When AgTe3 (#229) is calculated with vdW-DF-cx, the mean atomic volume is 28 Å3/atom. As measured, AgTe3 (R3m) has a volume of 28.44 Å³/atom (diffraction).
We ran r²SCAN on Ba2ZnO3 (Pnma) and found that its mean atomic volume is 17 Å3/atom. Experiment gives Ba2ZnO3 (C2/c) a volume of 17.36 Å³/atom (diffraction).
We ran r²SCAN on shandite Sn2Ni3S2 and found that its mean atomic volume is 16 Å3/atom. As measured, it has a volume of 16.25 Å³/atom (diffraction).
When W2ZnO6 (#31) is calculated with r²SCAN+U, the mean atomic volume is 12 Å3/atom.
When BiBO3 (P21/c) is calculated with r²SCAN, the mean atomic volume is 13 Å3/atom. Measurements on it find a volume of 13.07 Å³/atom (diffraction).
When GaY3O (#63) is calculated with r²SCAN, the mean atomic volume is 21 Å3/atom.
We ran r²SCAN on ZrTa3C4 (R-3m) and found that its mean atomic volume is 12 Å3/atom.
When AlRuMn2 (#216) is calculated with r²SCAN, the mean atomic volume is 14 Å3/atom.
We ran r²SCAN on Pt4V (#65) and found that its mean atomic volume is 15 Å3/atom.
When V4Ti2O9 (#2) is calculated with r²SCAN+U, the mean atomic volume is 10 Å3/atom.
We ran r²SCAN+U on Ni2CdTeO6 (#146) and found that its mean atomic volume is 11 Å3/atom.
When MgSnN2 (Pmc21) is calculated with r²SCAN, the mean atomic volume is 14 Å3/atom.
When WMnCa2O6 (#146) is calculated with HSE06, the mean atomic volume is 12 Å3/atom.
We ran r²SCAN on A15 V3Ge (Pm-3n) (no spin) and found that its mean atomic volume is 13 Å3/atom. In the lab, V3Ge (Pm-3n) shows a volume of 13.65 Å³/atom (diffraction).
We ran r²SCAN+U on Nd2NiMnO6 (P21/c) and found that its mean atomic volume is 11 Å3/atom.
When NaNiSn (Pnma) is calculated with r²SCAN, the mean atomic volume is 19 Å3/atom.
We ran r²SCAN+rVV10 on Tl2TeBr4 (#139) and found that its mean atomic volume is 35 Å3/atom.
We ran r²SCAN+rVV10 on SnCa6O8 (#225) (non-spin-polarized) and found that its mean atomic volume is 14 Å3/atom.
When LiNa2 (#129) is calculated with r²SCAN, the mean atomic volume is 32 Å3/atom.
We ran r²SCAN on CoCu2O4 (#227) and found that its mean atomic volume is 10 Å3/atom.
When TiCrTe4 (#12) is calculated with r²SCAN, the mean atomic volume is 28 Å3/atom.
When ZrTi4Be5 (P4/mmm) is calculated with r²SCAN, the mean atomic volume is 13 Å3/atom.
We ran r²SCAN on MoSi2-type Al2Os and found that its mean atomic volume is 14 Å3/atom.
We ran r²SCAN on Fe4Ni15Zn (P4/mmm) and found that its mean atomic volume is 11 Å3/atom.